GaInO3 in Cm was studied in PBE, where its electron effective mass equals 0.29 m_0. GaInN5Sc3 in R3m was studied in r²SCAN+rVV10, where its theoretical minimum vertical band gap equals 2.109 eV. Al5Mo in R-3c was studied in EAM (force field) (remark: doubtful: it relaxed to a cell whose proportions differ from the given one's by over 8%), where its V/N equals 17.0 A^3/atom. In the lab, it shows a volume of 15.47 Å³/atom (diffraction). InB2N3 in P63/mmc was studied in PET-OMat-S (machine-learned potential) (remark: doubtful: it includes the strain energy of another functional's geometry), where its enthalpy of formation equals 1.03 eV/atom. Within SevenNet-l3i5 (machine-learned potential), Sr3MgNb2O9 (strontium magnesium niobate) in P-3m1 (under uniaxial strain of +1% in the [11-20] direction) is found to have a ΔE vs. the undeformed cell of 0.725 meV atom⁻¹ and an applied uniaxial stress (σ > 0 for tension) of 1.736 GPa. Within HSE06@PBE, Ge3N8Si3 in R-3m (under uniaxial strain of -2.4% in the [0001] direction) is found to have a theoretical bandgap energy of 3.87 eV. Within revPBE+D3(BJ), GaN (gallium nitride) is found to have a Voigt–Reuss–Hill shear modulus of 103.8 GPa, a polycrystalline Young's modulus (Hill) of 261.6 GPa, a second-order elastic constant C11 of 330.6 GPa, a second-order elastic constant C12 of 122.4 GPa and a second-order elastic constant C13 of 88.29 GPa. Experimentally, it has a shear modulus of 118 GPa, a Young's modulus of 294 GPa, a C11 of 390 GPa (wurtzite), a C12 of 145 GPa (single crystal, 300 K) and a C13 of 106 GPa (single crystal, 300 K). Na2NbO6Ta in P4/m was studied in r2SCAN, where its harmonic average of the effective mass of holes over crystal directions equals 1.639 m_0. PbBr2 in Pnma (+2% uniaxial strain along [100], other dimensions held) was studied in HSE06@PBE, where its theoretical bandgap energy equals 3.32 eV. Within PBEsol, GeSi2 in P3m1 (under uniaxial strain of -2% in the [0001] direction) is found to have a theoretical bandgap energy of 0.27 eV. Within PBEsol, CdNa2Se4Sn in C2/m (-2.25% biaxial strain in (010), no Poisson relaxation) is found to have a theoretical minimum vertical band gap of 0.438 eV. W3MoO12 in Amm2 was studied in PET-MAD-S 1.6 (machine-learned potential), where its V/N equals 14.0 A^3/atom. LaGa2N3 in P-3m1 (on the lattice of LaIn2N3) was studied in PBEsol, where its average nearest-neighbor distance equals 2.391 Å and its mean bond length between the Ga site and its 6 nearest neighbours equals 2.366 Å. Within r2SCAN, AlIn in P4/mmm is found to have a V/N of 21.2 A^3/atom. Within B3LYP, O6Pb2SnTi in P4mm is found to have a theoretical minimum vertical band gap of 3.859 eV. Within rev-vdW-DF2, Ge2SbScTe5 in P3m1 (+1% biaxial strain in (0001), no Poisson relaxation) is found to have a theoretical bandgap energy of 0.41 eV. AgInSSe in Cc was studied in PBEsol, where its density ρ equals 5.439 g/cc, its average nearest-neighbor distance equals 2.511 Å, its length of lattice vector a equals 8.380 Å, its b-axis length equals 8.394 Å, its lattice constant c equals 7.116 Å and its conventional unit cell angle β equals 125.5 degrees. B2Ca2HgO6 in R-3m was studied in PBE, where its electron effective mass equals 0.34 m_0. Within vdW-DF-C09, AlMo3Nb3Rh in Pmm2 is found to have a density of states N(E) averaged over approximately EF ± 0.2 eV of 1.210 states/eV per atom. Within vdW-DF2, Se6Sn2Ti in R-3 (under biaxial strain of -1% in the (0001) plane) is found to have a V/N of 28.4 A^3/atom. Within r²SCAN+D3(BJ), BiSb3SeTe5 in Cm (under biaxial strain of -1% in the (001) plane) is found to have a length of lattice vector a of 7.312 Å, a b-axis length of 4.222 Å, a lattice constant c of 20.86 Å, a density ρ of 6.705 g/cc, an average nearest-neighbor distance of 3.011 Å and a distance from tellurium to the closest atom in its first coordination shell of 2.980 Å. Within PBE, Ge2HfO6Sn in P4/mmm is found to have a density ρ of 6.603 g/cc, an average nearest-neighbor distance of 2.196 Å, a length of lattice vector a of 4.089 Å, a lattice constant c of 8.100 Å and a mean bond length between the Sn site and its 6 nearest neighbours of 2.033 Å. Within HSE06@PBE, GeO4Sn in P2/c (+2% biaxial strain in (001), no Poisson relaxation) is found to have a theoretical minimum vertical band gap of 2.419 eV. N2TaZr in P-6m2 (under uniaxial strain of -2.25% in the [11-20] direction) was studied in PBE, where its density of states N(E) averaged over approximately EF ± 0.2 eV equals 0.347 states/eV per atom, its mean magnitude of the group velocity on the Fermi surface equals 4.513 10⁵ m/s, its ΔE vs. the undeformed cell equals 8.356 meV atom⁻¹ and its applied uniaxial stress (σ > 0 for tension) equals -10.81 GPa.